DFT results

DFT (PBE) predicts that ordered InP₀.₅As₀.₅ [P3m1] has a volume of 28.0 Å³/atom.

Experimentally, Nb (Im-3m) has a volume of 18.07 Å³/atom (diffraction). DFT (PBEsol) predicts that Nb [Im-3m] has a volume of 17.5 Å³/atom.

SevenNet-l3i5 (machine-learned potential) gives Sc₂MgO₄ [I4/mmm] a volume of 11.3 Å³/atom.

In the lab, unstrained Pb2O3 (P21/c) shows a volume of 15.28 Å³/atom (diffraction). DFT (PBEsol) predicts that Pb2O3 [P21/c] (+1.2% uniaxial strain along [100]) has a volume of 15.4 Å³/atom.

vdW-DF-cx predicts that NbPtSe4 [P2/m] has a volume of 22.3 Å³/atom.

DFT (PBE) gives TaTiSr₂O₆ [P4/mmm] (+1.5% strain applied along the [100] axis) a volume of 13.0 Å³/atom.

PET-OMat-S (machine-learned potential) gives MnSn [P213] a volume of 18.1 Å³/atom.

DFT (PBEsol) predicts that ordered Zn₀.₂₅Cd₀.₇₅O [P4̄3m] has a volume of 15.1 Å³/atom.

PET-MAD-S 1.6 (machine-learned potential) gives perovskite AlTi₃C a volume of 14.5 Å³/atom.

DFT (PBE) gives SbAgSn₂In₂ [P6̄m2] a volume of 26.0 Å³/atom.

CHGNet 0.3.0+D3(BJ) (machine-learned potential) gives vacancy-ordered double perovskite SnRb₂Br₆ a volume of 33.8 Å³/atom.

Experiment gives CsCl (Fm-3m) a volume of 43.24 Å³/atom (diffraction). DFT (PBE) gives rock-salt CsCl [Fm-3m] a volume of 44.2 Å³/atom.

Measurements on unstrained Fe2BaAs2 (I4/mmm) find a volume of 20.43 Å³/atom (293 K, diffraction). PET-OMat-S (machine-learned potential) predicts that tetragonal Fe₂BaAs₂ [I4/mmm] (+2% strain applied along the [110] axis) has a volume of 20.3 Å³/atom.

DFT (PBE) predicts that NbLaSe₄ [I4₁/a] ((001) biaxial strain, ε = -2%) has a volume of 28.5 Å³/atom.

GFN1-xTB (tight binding) predicts that ordered InP₀.₈₇₅As₀.₁₂₅ [Fmm2] ((001) biaxial strain, ε = +1%) has a volume of 27.0 Å³/atom.

DFT (PBEsol) gives layered perovskite MoSr₂O₄ (-1.2% strain applied along the [100] axis) a volume of 13.7 Å³/atom.